Q: What does PBE+D3(BJ) give for epsilon-Cu3Sn [Pmmn]?
A: The density of states N(E) averaged over approximately EF ± 0.2 eV is 0.268 states/eV per atom.

Q: What does DFT-LDA give for Si6C5Ge [P1]?
A: The density of states N(E) averaged over approximately EF ± 0.4 eV is 0.078 states/eV per atom.

Task: estimate the GGA-PBE result for the (010) facet of gamma-AlH3 (7.4 Å thick film).
Answer: film thickness (nucleus to nucleus) 7.869 Å and minimum atomic pair distance r_min 1.587 Å

Task: estimate the GGA-PBEsol result for the (110) facet of bcc Li (4.9 Å thick film).
Answer: surface energy per unit area 0.5 J m⁻²

Task: estimate the LAK result for Ti4W2NbMoSi8 [Amm2] (remark: doubtful: it includes the strain energy of another functional's geometry).
Answer: formation energy from the elements -0.2 eV per atom

Q: What does r2SCAN+D3(BJ) give for As2Se3 [C2/m]?
A: The unit-cell edge length a is 13.62 Å, the cell parameter along the b axis is 3.730 Å and the cell parameter along the c axis is 9.472 Å.
Experiment gives As2Se3 (C2/m) a = 13.37, b = 3.73, c = 9.31 Å (powder, diffraction, on the paper's own axes).

Task: estimate the SevenNet-l3i5 (machine-learned potential) result for TiNbO4 [P-421m].
Answer: Voigt–Reuss–Hill shear modulus 78.38 GPa, Young's modulus (Voigt–Reuss–Hill average) 208.2 GPa, stiffness matrix element C11 247.5 GPa, stiffness matrix element C12 180.4 GPa, stiffness matrix element C13 152.3 GPa and stiffness matrix element C33 361.1 GPa

Q: What does MACE-MPA-0 (machine-learned potential) give for chalcopyrite AgAlS2 [I-42d]?
A: The cell volume per atom is 22 Å^3/atom.
Experimentally, it has a volume of 20.80 Å³/atom (diffraction).